DFT results

According to MACE-MPA-0 (machine-learned potential), rhombohedral ordered In1.5Al0.5O3 [R-3] has a volume per atom of 12 Å³/atom.
Measurements on K2S (Fm-3m) find a volume of 33.65 Å³/atom (diffraction). According to r2SCAN+D4, K2S [Pnma] has a volume per atom of 30 Å³/atom.
In experiments on CaCuGe (Pna21), the volume is 19.46 Å³/atom (diffraction). According to PET-OMat-S (machine-learned potential), hexagonal CaCuGe [P-6m2] has a volume per atom of 20 Å³/atom.
According to PBEsol, monoclinic HfZr2WN4 [P2/m] has a volume per atom of 11 Å³/atom.
At the r2SCAN+D3(BJ)-ATM level, hexagonal Zr2WN [P6_3/mmc] shows a volume per atom of 16 Å³/atom.
According to PBEsol, rhombohedral InGeTe2 [R-3m] (+1.5% biaxial strain in the (0001) plane) has a volume per atom of 28 Å³/atom.
According to HSE06, tetragonal Cd2SbI [I-42d] has a volume per atom of 38 Å³/atom.
At the GFN1-xTB (tight binding) level, rhombohedral ordered Sn0.5Ge0.125Si0.375 [R3m] shows a volume per atom of 28 Å³/atom.
According to optB88-vdW, orthorhombic Cd2Zn2S3Se [Cmm2] has a volume per atom of 23 Å³/atom.
Experimentally, ZrCu2In (Fm-3m) at ambient pressure has a volume of 16.15 Å³/atom (diffraction). According to PBEsol, ZrCu2In [Fm-3m] (at 6 GPa) has a volume per atom of 15 Å³/atom.
At the PBEsol level, monoclinic ordered PbSe0.8Te0.2 [C2/m] (-0.75% uniaxial strain along [001]) shows a volume per atom of 29 Å³/atom.
According to LDA, Zr2PdGa [P4/mmm] has a volume per atom of 17 Å³/atom.
At the HSE06 level, tetragonal Na2LiTaS4 [P-42m] (+2% uniaxial strain along [100]) shows a volume per atom of 37 Å³/atom.
According to r2SCAN, monoclinic RaS2 [C2/c] (+0.8% biaxial strain in the (001) plane) has a volume per atom of 32 Å³/atom.
According to r2SCAN+rVV10, hexagonal La2TeSeH2 [P-6m2] has a volume per atom of 21 Å³/atom.
According to PET-OMAD-S (machine-learned potential), rhombohedral ZnVN2 [R-3m] has a volume per atom of 9 Å³/atom.
Measurements on unstrained SiC (P63mc) find a volume of 10.34 Å³/atom (diffraction). At the Vashishta (force field) level, 2H-SiC (-4.5% uniaxial strain along [0001]) shows a volume per atom of 10 Å³/atom.
At the PBEsol level, VFeSb [P63/mmc] shows a volume per atom of 14 Å³/atom.
According to PBEsol, monoclinic InSn [P2_1/m] has a volume per atom of 26 Å³/atom.
According to HSE06, rhombohedral CsRbHCl [R3m] (+0.8% biaxial strain in the (0001) plane) has a volume per atom of 36 Å³/atom.
According to PBEsol, SrCuAgGeSSe3 [P1] has a volume per atom of 23 Å³/atom.
According to r2SCAN, BeZnTe2 [Pmc21] has a volume per atom of 26 Å³/atom.
At the PBEsol level, monoclinic Sn4HgPbS2Te4 [Cm] shows a volume per atom of 29 Å³/atom.
According to PBEsol, trigonal VSi4C5 [P3m1] has a volume per atom of 11 Å³/atom.